DFT-LDA run on Sn5Si9 (Cm), B replacing Si (B_Si) (site 4 of 9), 1 out of 27 finished: DOS within ~0.4 eV of EF = 0.094 states/eV per atom
DFT-LDA run on δ-gallium selenide, ultrathin sheet, layer count 4 finished: effective mass of electrons = 0.12 m_e
PBE+D3(BJ) run on MoTe2 (P21/m), sheet, 3 layers finished: cleaving energy = 0.6 J m⁻²
DFT (PBEsol) run on Ta2NbPC2 (Pm) finished: theoretical band-gap energy = 0.0 eV
DFT (PBEsol) run on (111) simple cubic germanium surface, 7.7 Å thick film finished: γ_surf = 0.8 J m⁻² [expt.: Ge (Fd-3m): surface energy = 1.1 J/m² ((111) face, fracture energy, fracture experiments)]
HSE06@PBE run on (010) SiGeO4 surface (Cmmm), 12.4 Å thick film finished: theoretical minimum direct band gap = 3.917 eV
DFT (PBE) run on AlB2 (aluminum diboride) (P6/mmm), Hg replacing Al (Hg_Al), 1 out of 8 (remark: doubtful: it includes the strain energy of another functional's geometry) finished: substitutional energy = 4.0 eV
r2SCAN meta-GGA run on Al4PAs2Sb (P-42m), neutral As-on-P antisite (As_P), 64-atom host supercell, chemical potentials taken from the elemental phases finished: ΔEf = 0.1 eV
DFT (PBEsol) run on TaNbCo4 (F-43m) finished: a-axis lattice constant = 6.636 Å
DFT (PBEsol) run on zinc-blende gallium arsenide (F-43m), neutral missing As atom (V_As), Ga-rich case, periodic cell with 32 atoms finished: ΔEf = 2.7 eV
SevenNet-0 (machine-learned potential) run on NiB (Cmcm) finished: atomic volume = 8 Å3/atom [expt.: volume = 8.02 Å³/atom (diffraction)]
PET-OMat-S (machine-learned potential) run on RuNiAl2 (P4/mmm), neutral Al-on-Ru antisite (Al_Ru), 32-atom host supercell, chemical potentials taken from the elemental phases finished: ΔEf = 1.3 eV
r2SCAN meta-GGA run on SnSi2 (Imma), (100) surface, 4.0 Å film, hydrogen-capped finished: excess energy per unit surface area vs. the bulk and free H2 molecules = 0.183 J m⁻²
DFT (PBEsol) run on TiNbC2 (R-3m), neutral Ti-on-Nb antisite (Ti_Nb), 28 atoms/cell finished: DOS within ~0.4 eV of EF = 0.304 states/eV per atom
PBE0@PBE run on 3R-MoSe2 (R3m), sheet, 1 layer finished: theoretical minimum direct band gap = 2.854 eV [expt.: bulk MoSe2 (P63/mmc): smallest direct gap = 1.55 eV (single crystal, 300 K, A exciton transition energy, exciton binding not added, piezoreflectance)]
DFT (PBE) run on (001) rock-salt titanium nitride surface (Fm-3m), 14.7 Å thick film finished: DOS within ~0.2 eV of EF = 0.450 states/eV per atom
SevenNet-0 (machine-learned potential) run on Sc5InN6 (C2/m) finished: bulk modulus = 191 GPa
r2SCAN meta-GGA run on GeTe (germanium telluride) (P6_3/mmc), (10-10) facet, 18.4 Å thick film finished: E_vac − EF = 4.5 eV [expt.: GeTe (R3m): work function = 4.8 eV (2e+20 carriers per cm³, p-type, from Al-Al2O3-GeTe junction, tunnelling)]
MACE-MPA-0 (machine-learned potential) run on Ag2In3 (P-3m1) finished: bulk modulus = 46 GPa
DFT (PBE) run on LuRuB4 (Pbam), C replacing B (C_B) (site 1 of 4), with 6.25% carbon finished: DOS within ~0.4 eV of EF = 0.239 states/eV per atom
r2SCAN+D4 run on ZnGa2S4 (zinc thiogallate), Cu replacing Zn (Cu_Zn) in a sheet, 1 out of 4 (remark: doubtful: it includes the strain energy of another functional's geometry) finished: substitutional energy = 1.5 eV
DFT (PBEsol) run on (111) fcc copper surface, 8.4 Å thick film finished: γ_surf = 2.0 J m⁻² [expt.: Cu (Fm-3m): mean surface energy = 1.725 J/m²]
revPBE run on Co2FeSi (Fm-3m) finished: maximum local spin moment = 2.632 μB [expt.: ordered moment = 2.6 μB (L2_1 full Heusler, for Fe, 300 K, XMCD at L2)]
PET-OMat-S (machine-learned potential) run on spinel CdGa2O4 (Fd-3m), neutral H interstitial, 28-atom cell, from the pure elements finished: ΔEf = 1.3 eV